[r2SCAN meta-GGA] MnGe (space group P63/mmc), (11-24) surface: γ_surf = 1.31 J/m2
[HSE06 hybrid DFT] monoclinic Zn5GeF12 (space group #12): atomic volume = 12.4 A^3/atom
[the study of doping limits (r2SCAN+rVV10, against HSE06's band edges)] hexagonal W2TeS3 (space group #194): upper limit of the Fermi level under n-type doping, measured down from the CBM = -0.93 eV
[r2SCAN meta-GGA] trigonal Li24CuZn7P4 (space group #156): bulk modulus B = 40 GPa
[the study of a defect (r2SCAN, against HSE06's band edges)] monoclinic CuScS2 (space group #12), H_i: ΔEf of the defect at midgap under optimal growth conditions for its formation = 1.69 eV
[r2SCAN+rVV10] hexagonal Hf8Hg3B4Bi5 (space group #187): density ρ = 12.17 g/cm3, ΔE vs. competing phases = 23 meV/atom, cohesive energy = 5.15 eV/atom, DOS at EF = 0.31 per eV per atom
[r2SCAN+D4] monoclinic silicon(IV) selenide (space group #14): bulk modulus B = 16 GPa
[r2SCAN+rVV10] tetragonal MgCd4Te5 (space group #119), (101) slab: γ_surf = 0.45 J/m2
[r2SCAN meta-GGA] Hf6TeO14 (space group P-1), face: (3 1 -1): ⟨γ⟩_Wulff = 0.88 J/m2, area fraction of the dominant facet family in the Wulff shape = 49 %, flatness of the minimum-surface-energy crystal shape = 2.24, elongation ratio of the Wulff shape = 1.14, sphericity of the equilibrium crystal shape = 0.79, formation energy of a 5 nm nanoparticle = -3.273 eV/atom
[r2SCAN+rVV10] Tb5Ag2Sb (space group I4/mcm): atomic volume = 26.3 A^3/atom
[r2SCAN+U] Ni-diopside (CaNiSi2O6): atomic volume = 10.9 A^3/atom; vs experiment: volume = 10.88 Å³/atom (diffraction)
[r2SCAN meta-GGA] monoclinic LiSrLa3ZnSb2O12 (space group #4), (100) slab: γ_surf = 1.24 J/m2
[r2SCAN meta-GGA] trigonal Hf2BBi2 (space group #164), (0001) slab, slab: large: DFT-r2SCAN adsorption energy of atomic hydrogen = -0.23 eV
[r2SCAN meta-GGA] rhombohedral Li3Ge (space group #166): bulk modulus B = 34 GPa
[derived from HSE06, and from the study of doping limits (r2SCAN+rVV10, against HSE06's band edges)] triclinic MgGa2TeSe3 (space group #1): energy difference between the n-type and p-type doping limits = 0.92 eV
[r2SCAN meta-GGA] BaCo2F6 (space group Fm-3m), (100) surface: γ_surf = 0.53 J/m2
[r2SCAN meta-GGA] Zr2Be2Cl (space group P63/mmc): calculated band gap = 0.00 eV
[r2SCAN meta-GGA] monoclinic PdSi23O48 (space group #5): ΔEf = -2.86 eV/atom
[r2SCAN meta-GGA] tetragonal Ba2AgTaO5 (space group #123): density ρ = 7.37 g/cm3, ΔE vs. competing phases = 44 meV/atom, cohesive energy = 5.92 eV/atom
[r2SCAN+rVV10] trigonal Al7O2 (space group #164): calculated band gap = 0.00 eV
[r2SCAN meta-GGA] RuSb2O6 (space group P42/mnm) (remark: the magnetic order is undecided): maximum local moment m_max = 0.14 Bohr magnetons, μ_0M_s = 0.02 T, absolute value of the spin polarization at EF = 86 %
[r2SCAN meta-GGA] cubic BaPdSi (space group #198), (201) slab: electron work function = 3.13 eV
[r2SCAN meta-GGA] rhombohedral Y2Ni3Ga (space group #166): bulk modulus B = 116 GPa
[r2SCAN meta-GGA] monoclinic Al5SnAs3Te (space group #8): ΔEf = -0.39 eV/atom